First-principles data

Crystal & Symmetry & Method & Mean atomic volume [Å^3/atom] & observed \\
\hline
V2Mo2O11 & R-3m, No. 166 & r2SCAN+rVV10 & 13.7 & - \\
Zr6NbN8 & Fm-3m, No. 225 & PBEsol & 12.2 & - \\
SiO(SeO3) & C2/m, No. 12 & r2SCAN+rVV10 & 14.6 & - \\
CaSc2O3 & Immm & r2SCAN & 11.7 & - \\
Zn2(SeO3)F2 & Pnma, No. 62 & HSE06 & 12.3 & volume 12.00 Å³/atom (153 K, diffraction) \\
Sn3S5 & R3m, No. 160 & HSE06+D3 & 22.9 & - \\
Zn5Ga16O2N18 & Cm & r2SCAN & 12.8 & - \\
ordered In0.5Al0.5Te & I-42d, No. 122 & HSE06+D3 & 32.4 & - \\